crystal; space group; functional; remark; result; experiment
YUO4; I41/amd, no. 141; r²SCAN+U; the magnetic order is undecided; "maximum atomic magnetic moment μ_max 0.89 μB; magnetization 0.15 T; energy of the lowest non-ferromagnetic order relative to the ferromagnetic state 0.0 meV per magnetic atom"; -
o-lithium manganese dioxide; -; r²SCAN+U+rVV10; -; "maximum atomic magnetic moment μ_max 3.26 μB; magnetization 0.00 T; energy of the lowest non-ferromagnetic order relative to the ferromagnetic state -97 meV per magnetic atom"; ordered moment 3.69 μB (for Mn, at 11 K, by neutron diffraction, on a powder)
LiCoPO4; Pnma; r²SCAN+U; -; "maximum atomic magnetic moment μ_max 2.62 μB; magnetization 0.00 T; energy of the lowest non-ferromagnetic order relative to the ferromagnetic state -9 meV per magnetic atom"; ordered moment 3.54 μB (olivine, orthorhombic, single crystal, for Co, 2 K, single-crystal neutron diffraction), saturation moment per atom 0.5143 μB (olivine, orthorhombic, along b, pulsed-field magnetization)
Cs2OsCdH6; Fm-3m, no. 225; DFT-r2SCAN; -; "maximum atomic magnetic moment μ_max 0.79 μB; magnetization 0.00 T; abs((N_↑ − N_↓)/(N_↑ + N_↓)) at EF 0.0 %; energy of the lowest non-ferromagnetic order relative to the ferromagnetic state -82 meV per magnetic atom"; -
NaVF3; Imma, no. 74; r²SCAN+U; -; "maximum atomic magnetic moment μ_max 2.26 μB; magnetization 0.00 T; energy of the lowest non-ferromagnetic order relative to the ferromagnetic state -7 meV per magnetic atom"; -
FeF2; C2/m; r²SCAN+U; the magnetic order is undecided; "maximum atomic magnetic moment μ_max 3.47 μB; magnetization 0.00 T; energy of the lowest non-ferromagnetic order relative to the ferromagnetic state 0.0 meV per magnetic atom"; "FeF2 (amorphous): saturation moment per atom 1.3 μB (film, approximate; saturated at high field, below 21 K, magnetization); FeF2 (rutile, P42/mnm): ordered moment 4.05 μB (powder, for Fe, neutron diffraction)"
CoMn2FeO6(OH)2; Pm, no. 6; DFT-r2SCAN; -; "maximum atomic magnetic moment μ_max 3.79 μB; magnetization 0.10 T; energy of the lowest non-ferromagnetic order relative to the ferromagnetic state -67.2 meV per magnetic atom"; -
FeRh4Al3; I4/mmm, no. 139; DFT-r2SCAN; -; "maximum atomic magnetic moment μ_max 3.41 μB; magnetization 0.00 T; abs((N_↑ − N_↓)/(N_↑ + N_↓)) at EF 0.0 %; energy of the lowest non-ferromagnetic order relative to the ferromagnetic state -32.3 meV per magnetic atom"; -
stannite-type CuMn2InSe4; -; DFT-PBE; -; "maximum atomic magnetic moment μ_max 4.00 μB; magnetization 0.00 T; energy of the lowest non-ferromagnetic order relative to the ferromagnetic state -144 meV per magnetic atom"; -
Ti3Sb; Fm-3m; DFT-PBE; -; "maximum atomic magnetic moment μ_max 0.27 μB; magnetization 0.09 T; abs((N_↑ − N_↓)/(N_↑ + N_↓)) at EF 42 %; energy of the lowest non-ferromagnetic order relative to the ferromagnetic state 3.3 meV per magnetic atom"; -
VNiPd2; P4/mmm, no. 123; DFT-r2SCAN; -; "maximum atomic magnetic moment μ_max 1.63 μB; magnetization 0.00 T; abs((N_↑ − N_↓)/(N_↑ + N_↓)) at EF 0.0 %; energy of the lowest non-ferromagnetic order relative to the ferromagnetic state -26 meV per magnetic atom"; -
KCr3SiO8; Cm, no. 8; DFT-PBEsol; the magnetic order is undecided; "maximum atomic magnetic moment μ_max 1.88 μB; magnetization 0.61 T; energy of the lowest non-ferromagnetic order relative to the ferromagnetic state 0.0 meV per magnetic atom"; -
cubic perovskite potassium manganese trichloride; -; r²SCAN+rVV10; -; "maximum atomic magnetic moment μ_max 4.35 μB; magnetization 0.00 T; energy of the lowest non-ferromagnetic order relative to the ferromagnetic state -83 meV per magnetic atom"; KMnCl3 (β, Pnma): ordered moment 3.78 μB (for Mn, spiral magnetic structure)
Co2IrPd2; P63/mmc; DFT-r2SCAN; the magnetic order is undecided; "maximum atomic magnetic moment μ_max 2.18 μB; magnetization 0.95 T; abs((N_↑ − N_↓)/(N_↑ + N_↓)) at EF 61 %; energy of the lowest non-ferromagnetic order relative to the ferromagnetic state 1 meV per magnetic atom"; -
CaCrSb; P4/nmm, no. 129; DFT-r2SCAN; -; "maximum atomic magnetic moment μ_max 3.85 μB; magnetization 0.00 T; energy of the lowest non-ferromagnetic order relative to the ferromagnetic state -410 meV per magnetic atom"; -
Gd6Cu2Al; Immm, no. 71; DFT-r2SCAN; -; "maximum atomic magnetic moment μ_max 7.28 μB; magnetization 0.00 T; abs((N_↑ − N_↓)/(N_↑ + N_↓)) at EF 0.0 %; energy of the lowest non-ferromagnetic order relative to the ferromagnetic state -9 meV per magnetic atom"; -